Simulation summary

| Crystal | Space group | Method | Remark | Result | experiment |
|---|---|---|---|---|---|
| VSSe | P-3m1, #164 | DFT (LDA) | - | total DOS at the Fermi energy 0.829 states/eV per atom; spin polarisation in the vicinity of the Fermi level -11.47 %; maximum local spin moment 0.457 μB | - |
| GaH2F | P4/mmm, #123 | DFT-r2SCAN | - | a-axis length 3.384 Å; lattice parameter c 3.916 Å; crystal density 3.361 g/cm^3; average distance from each atom to its closest neighbor 1.758 Å | - |
| CoFe | Fd-3m, #227 | DFT-r2SCAN | doubtful | net spin moment 2.19 μB per atom | CoFe (Pm-3m): net moment = 2.42 μB/atom (at room temperature, by vibrating sample magnetometry, on an annealed powder) |
| BaSrZr2O6 | Fm-3m | DFT-PBEsol | - | CBM effective mass 0.48 m_e | - |